Crystal  Space group  Case  experimental value  Theory  Remark  Result
Ta₃Ir₄Co  P4/mmm  -  -  MACE-MPA-0 (machine-learned potential)  -  lowest zone-center optical phonon frequency (negative if imaginary) 44.89 cm-1
C₂H₁₂F₆N₆Ti  C2/m  under 8 GPa pressure  -  HSE06+D3(BJ)  -  lowest zone-center optical phonon frequency (negative if imaginary) 66.02 cm-1
LaSn₂TaO₆  Fm3̄m  -  -  SevenNet-0 (machine-learned potential)  -  lowest zone-center optical phonon frequency (negative if imaginary) -228.1 cm-1
Mn₃Ga₄  Immm  -  -  PET-OMat-S (machine-learned potential)  -  lowest zone-center optical phonon frequency (negative if imaginary) -36.83 cm-1
La₄Al₂O  I4/mmm  -  -  MACE-MPA-0 (machine-learned potential)  -  lowest zone-center optical phonon frequency (negative if imaginary) 26.79 cm-1
Gd₄BiSbN₄  P4/mmm  -  -  MACE-MPA-0 (machine-learned potential)  doubtful: it relaxed to a cell whose proportions differ from the given one's by over 8%  lowest zone-center optical phonon frequency (negative if imaginary) -50.37 cm-1
Mg₃Y₄Sn  R3̄m  -  -  PET-OMAD-S (machine-learned potential)  -  lowest zone-center optical phonon frequency (negative if imaginary) 76.89 cm-1
MnPd11  Immm  -  -  PBEsol  not the ground state  lowest zone-center optical phonon frequency (negative if imaginary) 87.70 cm-1
ErPdAs₂  P4/nmm  -  -  PET-OMat-S (machine-learned potential)  not the ground state  lowest zone-center optical phonon frequency (negative if imaginary) 63.42 cm-1
CsSrP  P4/nmm  -  -  PBEsol  -  lowest zone-center optical phonon frequency (negative if imaginary) 31.77 cm-1
Ga₂Al₂NP₃  P3m1  -  -  GFN1-xTB (tight binding)  -  lowest zone-center optical phonon frequency (negative if imaginary) 61.44 cm-1
K₄CdAsP  R3m  -  -  PET-OMat-S (machine-learned potential)  -  lowest zone-center optical phonon frequency (negative if imaginary) 40.88 cm-1
scheelite-type NaO₄I  -  -  refractive index = 1.705 (powder, at 589 nm, in the basal plane, grain immersion in white light)  PBEsol  -  lowest zone-center optical phonon frequency (negative if imaginary) 87.10 cm-1; average ε_∞ 3.354; polarization-averaged long-wavelength refractive index 1.831
TiMnAg₆  P4/mmm  -  -  MACE-MPA-0 (machine-learned potential)  -  lowest zone-center optical phonon frequency (negative if imaginary) 71.95 cm-1
Ti₂Cu₂Co₂ZnAl  P4̄m2  -  -  SevenNet-0 (machine-learned potential)  -  lowest zone-center optical phonon frequency (negative if imaginary) -35.47 cm-1
CoAu₇Si₂  I4/mmm  -  -  MACE-MPA-0 (machine-learned potential)  -  lowest zone-center optical phonon frequency (negative if imaginary) 35.97 cm-1